{"compound": "ScAlN2", "space_group": "R-3m", "method": "DFT (PBEsol)", "Voigt–Reuss–Hill shear modulus [GPa]": 160.3, "VRH Young's modulus [GPa]": 391.3, "elastic constant C11 [GPa]": 475.1, "elastic constant C12 [GPa]": 127.7, "elastic constant C13 [GPa]": 95.20}
{"compound": "rhombohedral InAlN2", "space_group": "R-3m", "system": "under +2.25% shear between [1-100] and [0001]", "method": "DFT (PBEsol)", "Voigt–Reuss–Hill shear modulus [GPa]": 134.5, "VRH Young's modulus [GPa]": 333.7, "ΔE vs. the undeformed cell [meV per atom]": 1.991, "stress in shear [GPa]": 2.726, "isotropic Poisson ratio (VRH)": 0.241}
{"compound": "YZnPb", "space_group": "F-43m", "method": "PET-OMAD-S (machine-learned potential)", "Voigt–Reuss–Hill shear modulus [GPa]": 12.20, "VRH Young's modulus [GPa]": 34.06, "elastic constant C11 [GPa]": 81.59, "elastic constant C12 [GPa]": 41.12, "elastic constant C44 [GPa]": 8.58, "isotropic Poisson ratio (VRH)": 0.396}
{"compound": "α-NiS", "space_group": "P6_3/mmc", "method": "MACE-MPA-0 (machine-learned potential)", "Voigt–Reuss–Hill shear modulus [GPa]": 28.49, "VRH Young's modulus [GPa]": 79.83, "elastic constant C11 [GPa]": 168.6, "elastic constant C12 [GPa]": 113.8, "elastic constant C13 [GPa]": 103.5, "elastic constant C33 [GPa]": 245.9}
{"compound": "zinc-blende GaSb", "system": "(001)-plane biaxial strain: -1.2%", "method": "DFT (PBEsol)", "Voigt–Reuss–Hill shear modulus [GPa]": 31.13, "VRH Young's modulus [GPa]": 78.61, "ΔE vs. the undeformed cell [meV per atom]": 2.312, "average in-plane stress (σxx + σyy)/2 (tensile > 0) [GPa]": -1.041, "isotropic Poisson ratio (VRH)": 0.263, "polycrystalline longitudinal sound velocity [km s⁻¹]": 4.136, "measured": "unstrained GaSb (F-43m): shear modulus = 34.2 GPa (isotropic average of measured elastic constants), longitudinal speed of sound = 4.26 km/s (298 K); unstrained GaSb (sphalerite, F-43m): Young's modulus = 76 GPa, Poisson's ratio = 0.3"}
{"compound": "PtS", "space_group": "P42/mmc", "system": "at 2.5 GPa", "method": "PET-OMAD-S (machine-learned potential)", "Voigt–Reuss–Hill shear modulus [GPa]": 27.18, "VRH Young's modulus [GPa]": 76.80, "elastic constant C11 [GPa]": 192.4, "elastic constant C12 [GPa]": 74.05, "elastic constant C13 [GPa]": 149.3, "elastic constant C33 [GPa]": 328.4}
{"compound": "Sn3PbO8", "space_group": "Immm", "method": "DFT (PBEsol)", "Voigt–Reuss–Hill shear modulus [GPa]": 74.35, "VRH Young's modulus [GPa]": 195.3, "frequency of the highest optical mode at Γ in the computed cell [cm⁻¹]": 705.4, "isotropic Poisson ratio (VRH)": 0.314, "polycrystalline longitudinal sound velocity [km s⁻¹]": 6.025, "transverse wave speed cT in a polycrystalline solid [km s⁻¹]": 3.139}
{"compound": "PbTiO3", "space_group": "P4mm", "method": "DFT (PBEsol)", "Voigt–Reuss–Hill shear modulus [GPa]": 48.45, "VRH Young's modulus [GPa]": 122.2, "elastic constant C11 [GPa]": 253.4, "elastic constant C12 [GPa]": 107.5, "elastic constant C13 [GPa]": 77.77, "measured": "Young's modulus = 81 GPa (298 K), C11 = 235 GPa (single crystal, Brillouin scattering), C12 = 90 GPa (tetragonal), C13 = 99 GPa (single crystal, Brillouin scattering)"}